Simulation summary

We ran r²SCANh on Ag31TlS16 (Imm2) and found that its total magnetic moment per atom is 0.00 μB per atom.
We ran DFT (r2SCAN) on Ti2Au2AgLiO6 (C2/m) and found that its rigidity modulus is 47 GPa and its elastic modulus (E) is 126 GPa.
When MgSiN2 (Pna21) is measured, the bulk modulus is 184 GPa (powder). When MgSiN2 (R-3m) is calculated with DFT (r2SCAN), the bulk elastic modulus is 245 GPa.
We ran r²SCANh on Sn14Ti4RhBiO40 (P-1) and found that its atomic volume is 11.7 Å³/atom.
When WZrSrBaO4N2 (Cc) is calculated with hybrid DFT (HSE06), the calculated band gap is 2.20 eV.
When AlSi2C2N (Cmc2_1) is calculated with DD-RSH-CAM, the calculated band gap is 4.15 eV.
When SnBeF6 (R-3) is calculated with DFT (r2SCAN), the calculated min. direct gap is 6.07 eV.
Experiment gives ZnGeN2 (Pna21) a band gap of 3.3 eV (approximate value). We ran hybrid DFT (HSE06) on orthorhombic ZnGeN2 and found that its calculated min. direct gap is 3.25 eV.